First-principles data

formula, space group, case, measured, functional, remark, result
Mo3TiS4Te4, P3m1, +0.5% uniaxial strain along [11-20], -, r2SCAN+D3(BJ), -, D(E) averaged from about 0.4 eV below to about 0.4 eV above E_F 0.328 states/eV per atom; E(ε) − E(0) 0.165 meV atom⁻¹; tension-positive uniaxial stress 0.557 GPa
Ga4Mn, Im-3m, +2% biaxial strain in the (001) plane, "Ga4Mn (Im-3m): ordered moment 0.8 μB (for Mn, at 1.5 K, by neutron powder diffraction, on a polycrystal)", DFT (LDA), -, D(E) averaged from about 0.4 eV below to about 0.4 eV above E_F 0.524 states/eV per atom; maximum local spin moment 0.884 μB
tungsten(IV) oxide, I4/mmm, -, -, DFT (LDA), -, D(E) averaged from about 0.4 eV below to about 0.4 eV above E_F 1.239 states/eV per atom; highest phonon frequency at q = 0 for the cell used in the calculation 580.0 cm⁻¹
WLuO4, P2/c, -, -, r2SCAN+SOC, -, D(E) averaged from about 0.4 eV below to about 0.4 eV above E_F 0.401 states/eV per atom
NiCo5Ir2Ge4, Fmm2, -, -, DFT-PBEsol, -, D(E) averaged from about 0.4 eV below to about 0.4 eV above E_F 1.015 states/eV per atom; spin polarization near the Fermi level -53.34 %; maximum local spin moment 1.281 μB
Rh4Zr4Zn3Mg, I4mm, "-2.4% uniaxial strain along [001], other dimensions held", -, r2SCAN+rVV10, -, D(E) averaged from about 0.4 eV below to about 0.4 eV above E_F 0.558 states/eV per atom; E(ε) − E(0) 6.509 meV atom⁻¹; tension-positive uniaxial stress -5.487 GPa
Sn4Ge, I4/m, -, -, HSEsol, doubtful: a reported test of magnetic order or of stability may not show what is said of it, D(E) averaged from about 0.4 eV below to about 0.4 eV above E_F 0.492 states/eV per atom; highest phonon frequency at q = 0 for the cell used in the calculation 118.3 cm⁻¹
PdSi2, Fm-3m, -, -, DFT-PBEsol, -, D(E) averaged from about 0.4 eV below to about 0.4 eV above E_F 0.299 states/eV per atom; highest phonon frequency at q = 0 for the cell used in the calculation 360.8 cm⁻¹
Lu2YLa3Se3S3, Cm, -, -, DFT-r2SCAN, -, D(E) averaged from about 0.4 eV below to about 0.4 eV above E_F 0.431 states/eV per atom; highest phonon frequency at q = 0 for the cell used in the calculation 295.6 cm⁻¹; enthalpy of mixing ΔH_mix from the R3m end members LaYSeS and LaLuSeS 1.463 meV atom⁻¹
TiAl3, P63/mmc, -, -, DFT-r2SCAN, -, D(E) averaged from about 0.4 eV below to about 0.4 eV above E_F 0.529 states/eV per atom; highest phonon frequency at q = 0 for the cell used in the calculation 365.5 cm⁻¹
ZnCaSi, Cmcm, -, -, optB88-vdW, -, D(E) averaged from about 0.4 eV below to about 0.4 eV above E_F 0.281 states/eV per atom
InGa4N4Sb, Cm, -, -, DFT-r2SCAN, -, D(E) averaged from about 0.4 eV below to about 0.4 eV above E_F 0.108 states/eV per atom
Ta3P5, Cmcm, -1.5% biaxial strain in the (010) plane, -, HISS+SOC, -, D(E) averaged from about 0.4 eV below to about 0.4 eV above E_F 0.409 states/eV per atom; E(ε) − E(0) 4.205 meV atom⁻¹; mean in-plane stress (negative in compression) -2.533 GPa
CuPt5, Amm2, -, -, DFT-PBEsol, -, D(E) averaged from about 0.4 eV below to about 0.4 eV above E_F 1.376 states/eV per atom; highest phonon frequency at q = 0 for the cell used in the calculation 199.3 cm⁻¹
Mo3HfS7Te, P3m1, -, -, r2SCAN+D3(BJ), -, D(E) averaged from about 0.4 eV below to about 0.4 eV above E_F 0.135 states/eV per atom
NiCdLa4O4, Cmmm, -, -, DFT (LDA), -, D(E) averaged from about 0.4 eV below to about 0.4 eV above E_F 0.528 states/eV per atom
Zn2Pt4ScYSr2, C222, -, -, DFT-HSE06, -, D(E) averaged from about 0.4 eV below to about 0.4 eV above E_F 0.435 states/eV per atom; G_Hill 27.09 GPa; Hill-averaged Young's modulus 73.24 GPa; highest phonon frequency at q = 0 for the cell used in the calculation 233.4 cm⁻¹; enthalpy of mixing ΔH_mix from the I-4m2 end members SrScPt2Zn and SrYPt2Zn 2.741 meV atom⁻¹; Poisson's ratio (Voigt–Reuss–Hill average) 0.352
CdZnMgGe3As6, P1, -, -, r2SCAN+SOC, -, D(E) averaged from about 0.4 eV below to about 0.4 eV above E_F 0.124 states/eV per atom; enthalpy of mixing ΔH_mix from the C2 end members MgZn2Ge3As6 and MgCd2Ge3As6 4.191 meV atom⁻¹
WMoTa10, C2/m, +1.5% biaxial strain in the (001) plane, -, r2SCAN+D3(BJ)-ATM, -, D(E) averaged from about 0.4 eV below to about 0.4 eV above E_F 1.101 states/eV per atom
CrZrHfN3, C2, -, -, DFT-PBEsol, -, D(E) averaged from about 0.4 eV below to about 0.4 eV above E_F 0.335 states/eV per atom; spin polarization near the Fermi level -11.91 %; highest phonon frequency at q = 0 for the cell used in the calculation 635.7 cm⁻¹; maximum local spin moment 2.212 μB
BiAlO2, C2/m, -, -, DFT-HSE06, -, D(E) averaged from about 0.4 eV below to about 0.4 eV above E_F 0.111 states/eV per atom
SnIn4, C2/m, -, -, DFT-HSE06, -, D(E) averaged from about 0.4 eV below to about 0.4 eV above E_F 0.421 states/eV per atom
Co4TiZr3Si4, I4mm, -, -, DFT (LDA), -, D(E) averaged from about 0.4 eV below to about 0.4 eV above E_F 0.767 states/eV per atom
In5Mg3Ir4, P-43m, -, -, DFT-PBEsol, -, D(E) averaged from about 0.4 eV below to about 0.4 eV above E_F 0.397 states/eV per atom
PtSn2NbSe8, P2/m, -, -, HSE12s, -, D(E) averaged from about 0.4 eV below to about 0.4 eV above E_F 0.230 states/eV per atom
In6S2Se2Te5, C2/m, -, -, r2SCAN+D3(BJ), -, D(E) averaged from about 0.4 eV below to about 0.4 eV above E_F 0.208 states/eV per atom
WCu, P-1, -, -, DFT-r2SCAN, -, D(E) averaged from about 0.4 eV below to about 0.4 eV above E_F 0.606 states/eV per atom; free-carrier plasma energy averaged over all directions 5.089 eV; ρ_0λ averaged over transport directions 10.32 10⁻¹⁶ Ω m²
Ru4CuPtAl6, C2/m, -, -, r2SCAN-L, -, D(E) averaged from about 0.4 eV below to about 0.4 eV above E_F 0.207 states/eV per atom
Bi3Pb4Au4Sb, P-43m, -, -, AM05, doubtful, D(E) averaged from about 0.4 eV below to about 0.4 eV above E_F 0.357 states/eV per atom
FeIrSrGe2, I-4m2, -, -, DFT (LDA), -, D(E) averaged from about 0.4 eV below to about 0.4 eV above E_F 0.776 states/eV per atom; spin polarization near the Fermi level -43.47 %; maximum local spin moment 0.995 μB
Ni2PtCoN, P4/mmm, -, -, vdW-DF-cx, not the ground state, D(E) averaged from about 0.4 eV below to about 0.4 eV above E_F 1.432 states/eV per atom; maximum local spin moment 1.231 μB
Sn3Cu4Au, Pmm2, -, -, DFT-r2SCAN, -, D(E) averaged from about 0.4 eV below to about 0.4 eV above E_F 0.379 states/eV per atom